Simulation summary

[GW (G0W0@PBE)] Ga2O3 in R3m: calculated band gap = 3.51 eV; vs measured: Ga2O3 (C2/m): band gap = 4.87 eV (single crystal)
[DFT-HSE06] tetragonal zinc cyanamide (ZnCN2) in I-42d, tetragonal: calculated band gap = 4.90 eV; vs measured: band gap = 4.32 eV (indirect gap)
[DFT (LDA)] AgAuO2 in Pmmm: calculated band gap = 0.00 eV
[MACE-MPA-0 (machine-learned potential)] Ni2AgAl3 in Cmmm: formation energy per atom = -0.38 eV per atom